Simulation summary

crystal, space group, case, theory, remark, result, measured
Pt₂Te, P6₃/mmc, -, MS0, -, formation enthalpy -0.25 eV/atom, -
Bi₂Se₃O₁₀, C2/c, -, r²SCAN, -, cell parameter a 15.96 Å; b-axis length 7.554 Å; cell length c 8.079 Å; density 6.029 g/cm^3; ⟨dNN⟩ 1.767 Å; angle β between the conventional lattice vectors a and c 112.8 deg, "b = 7.438 Å (single crystal, 173 K, single-crystal X-ray diffraction, on the paper's own axes)"
Re₂Pt₂Se₅Te₃, P3m1, -, r²SCAN+rVV10, -, total magnetic moment per atom 0.33 μB/atom, -
DySnO, P4/nmm, -, PBEsol, not the ground state, electronic DOS in a window of about ±0.2 eV centered on the Fermi energy 2.469 states/eV per atom; spin polarisation near the Fermi level -88.55 %; largest local spin magnetic moment μ_spin 4.708 Bohr magnetons, -
Al₄GaN₅, I4̄, -, HSE06, -, calculated smallest direct gap 4.976 eV, -
BaFePtO₆, P3̄1c, FM, WC, -, total magnetic moment per atom 0.24 μB/atom, -
ScHf₂Cr₉, R3̄m, -, r²SCAN, -, density 8.595 g/cm^3; ⟨dNN⟩ 2.501 Å; cell parameter a 5.019 Å; cell length c 23.11 Å; Cr-site bond distance averaged over the first neighbor shell 2.445 Å, -
Eu₂Pt₆Si, C2/m, -, PET-OMat-S (machine-learned potential), -, average volume per atom 18.6 Å³ per atom, -
BeCd3S2Se2, R3m, -, PBEsol, -, formation enthalpy -0.55 eV/atom, -
Br₃F, Cmc2₁, -, HSE06+D3, -, calculated smallest direct gap 3.135 eV; direction-averaged hole mass mh (harmonic mean) 3.277 m_e, -
Ag₂HgSnSTe₃, Cm, -0.8% (010) biaxial strain, PBEsol, -, average volume per atom 30.1 Å³ per atom, -
Ti₃NO₂, P3̄m1, -, WC, doubtful: it includes the strain energy of another functional's geometry, formation enthalpy -2.31 eV/atom, -
Al₃BAs₄, Cm, in the unit cell of Ga₃BAs₄, r²SCAN, -, bulk modulus B0 88 GPa, -
AgCuBi, I4/mmm, [100] axis strained uniaxially by +2.4%, SCAN+rVV10, -, calculated VBM–CBM gap 0.00 eV, -
AlB2-type niobium diboride, P6/mmm, applied [112̄0]–[0001] shear of +3%, r²SCAN, -, electronic DOS in a window of about ±0.2 eV centered on the Fermi energy 0.336 states/eV per atom; Fermi-surface average of vF 8.393 10⁵ m/s; E_strained − E_unstrained 6.005 meV/atom; stress in shear 6.886 GPa, -
AsS (arsenic monosulfide), C2/c, at a pressure of 3 GPa, BEEF-vdW, -, calculated VBM–CBM gap 1.36 eV, "AsS (α-realgar, P21/c) at ambient pressure: band gap = 2.4 eV"